First-principles data

ErNbO4 (C2/c) by r2SCAN => shear modulus 66 GPa, Young's modulus 175 GPa
cubic TaC by LDA => shear modulus 241 GPa, Young's modulus 590 GPa [lab value: shear modulus = 216 GPa (room-temperature experiment of Brown et al. 1966), Young's modulus = 560 GPa]
MnPt8 (I4/mmm) by r2SCAN => shear modulus 84 GPa, Young's modulus 227 GPa
Ni2O3 (R-3c) by r2SCAN => shear modulus 86 GPa, Young's modulus 229 GPa
ilmenite-type NiTiO3 by r2SCAN+U => shear modulus 92 GPa, Young's modulus 240 GPa
La3RhSn2 (Pnma) by r2SCAN+rVV10 => shear modulus 20 GPa, Young's modulus 52 GPa
NaPd2Si2 (I4/mmm) by r2SCAN => shear modulus 28 GPa, Young's modulus 76 GPa
HgCd2Te2S (Cmc2_1) by r2SCAN+rVV10 => shear modulus 14 GPa, Young's modulus 38 GPa